DFT results

chalcopyrite LiGaTe2 (space group I-42d), at 2 GPa
functional: DFT (PBEsol)
harmonic average of the effective mass of holes over crystal directions: 0.325 m_0
Hill-averaged shear modulus GH: 12.04 GPa
aggregate Young's modulus Y (VRH): 32.68 GPa
elastic stiffness c11: 48.92 GPa
elastic stiffness c12: 29.01 GPa

stishovite (silicon(IV) oxide), at 8 GPa
functional: TASK
harmonic average of the effective mass of holes over crystal directions: 1.226 m_0

cubic perovskite CsCdBr3 (space group Pm-3m)
functional: DFT (PBE)
remark: doubtful
harmonic average of the effective mass of holes over crystal directions: 1.221 m_0

AlBP2 (space group P3m1), -0.5% biaxial strain in the (11-20) plane
functional: r2SCAN meta-GGA
harmonic average of the effective mass of holes over crystal directions: 0.414 m_0

cubic boron monoarsenide (space group F-43m)
functional: LDA (VWN)
harmonic average of the effective mass of holes over crystal directions: 0.234 m_0

ordered In0.5Al0.5N (space group R3m)
functional: DFT (PBE)
harmonic average of the effective mass of holes over crystal directions: 0.352 m_0

wurtzite aluminium nitride (space group P63mc)
functional: DFT (PBEsol)
harmonic average of the effective mass of holes over crystal directions: 0.651 m_0

NaCl-type calcium monoselenide, at 6 GPa
functional: DFT (PBEsol)
harmonic average of the effective mass of holes over crystal directions: 0.352 m_0
Hill-averaged shear modulus GH: 42.63 GPa
aggregate Young's modulus Y (VRH): 107.8 GPa
elastic stiffness c11: 180.0 GPa
elastic stiffness c12: 24.33 GPa

ordered In0.5Al0.5P (space group P3m1), +1.6% biaxial strain in the (0001) plane, other dimensions held
functional: GLLB-SC
harmonic average of the effective mass of holes over crystal directions: 0.362 m_0

rutile tin(IV) oxide (space group P42/mnm)
functional: LDA (VWN)
harmonic average of the effective mass of holes over crystal directions: 1.321 m_0

half-Heusler HfNiSi
functional: DFT-LDA
harmonic average of the effective mass of holes over crystal directions: 0.744 m_0
Hill-averaged shear modulus GH: 98.92 GPa
aggregate Young's modulus Y (VRH): 250.4 GPa
elastic stiffness c11: 312.2 GPa
elastic stiffness c12: 111.1 GPa

ordered Mg0.75Zn0.25O (space group Pm-3m), -3% biaxial strain in the (001) plane, other dimensions held
functional: DFT (PBE)
remark: doubtful
harmonic average of the effective mass of holes over crystal directions: 0.884 m_0

ZnGeN2 (zinc germanium dinitride) (space group R-3m), +1.2% biaxial strain in the (0001) plane
functional: mBJ
harmonic average of the effective mass of holes over crystal directions: 0.723 m_0

Sr2ZnN2 (space group I4/mmm)
functional: rev-vdW-DF2
remark: doubtful
harmonic average of the effective mass of holes over crystal directions: 0.764 m_0

rock-salt lead monoselenide (space group Fm-3m), +4.5% uniaxial strain along [001]
functional: WC
harmonic average of the effective mass of holes over crystal directions: 0.124 m_0
ΔE vs. the undeformed cell: 21.01 meV/atom
uniaxial stress (+ tensile, − compressive): 4.678 GPa
experimental value: unstrained PbSe (Fm-3m): hole mass 0.34 m_e (300 K)

zinc-blende aluminum monophosphide, +0.5% biaxial strain in the (001) plane
functional: DFT (PBE)
harmonic average of the effective mass of holes over crystal directions: 0.351 m_0

rock-salt magnesium monosulfide
functional: PBEsol+D3(BJ)
harmonic average of the effective mass of holes over crystal directions: 0.482 m_0

CdMgSSe (space group P3m1)
functional: DFT (PBEsol)
harmonic average of the effective mass of holes over crystal directions: 0.482 m_0

zinc-blende Si0.5Ge0.5, -1% biaxial strain in the (001) plane
functional: WC
harmonic average of the effective mass of holes over crystal directions: 0.148 m_0

ordered Cs0.75Li0.25F (space group Pm-3m)
functional: DFT (PBEsol)
remark: doubtful
harmonic average of the effective mass of holes over crystal directions: 1.549 m_0

ZnTeO4 (space group P2/c)
functional: r2SCAN meta-GGA
remark: doubtful
harmonic average of the effective mass of holes over crystal directions: 1.696 m_0

elpasolite caesium silver bismuth chloride, at 4 GPa
functional: DFT (PBEsol)
harmonic average of the effective mass of holes over crystal directions: 0.330 m_0

CaMg2Bi2 (space group P-3m1), at 1 GPa
functional: GLLB-SC
harmonic average of the effective mass of holes over crystal directions: 0.172 m_0
experimental value: CaMg2Bi2 (P-3m1) at ambient pressure: hole mass 0.46 m_e (single crystal, density-of-states mass from room-temperature Seebeck and Hall data)

AlH3 (aluminum trihydride) (space group R-3c), at 20 GPa
functional: GLLB-SC
harmonic average of the effective mass of holes over crystal directions: 0.691 m_0

MgTe (space group F-43m)
functional: PBE+D3
harmonic average of the effective mass of holes over crystal directions: 0.422 m_0

3C-SiC (space group F-43m), -2.4% uniaxial strain along [110]
functional: DFT (PBE)
harmonic average of the effective mass of holes over crystal directions: 0.507 m_0
ΔE vs. the undeformed cell: 9.055 meV/atom
uniaxial stress (+ tensile, − compressive): -11.81 GPa
experimental value: unstrained SiC (3C, F-43m): hole mass 0.45 m_e

HfSiC2 (space group P3m1)
functional: GLLB-SC
harmonic average of the effective mass of holes over crystal directions: 1.898 m_0

cubic dirubidium sulfide
functional: DFT (PBE)
remark: doubtful
harmonic average of the effective mass of holes over crystal directions: 2.727 m_0

half-Heusler titanium nickel stannide
functional: LAK
harmonic average of the effective mass of holes over crystal directions: 0.843 m_0

K4H3Br (space group Pm-3m)
functional: DFT (PBE)
remark: doubtful
harmonic average of the effective mass of holes over crystal directions: 4.996 m_0

InAl2P2As (space group P3m1)
functional: DFT (PBE)
harmonic average of the effective mass of holes over crystal directions: 0.245 m_0

MgZnSSe (space group P3m1), at 6 GPa
functional: LDA (VWN)
harmonic average of the effective mass of holes over crystal directions: 0.508 m_0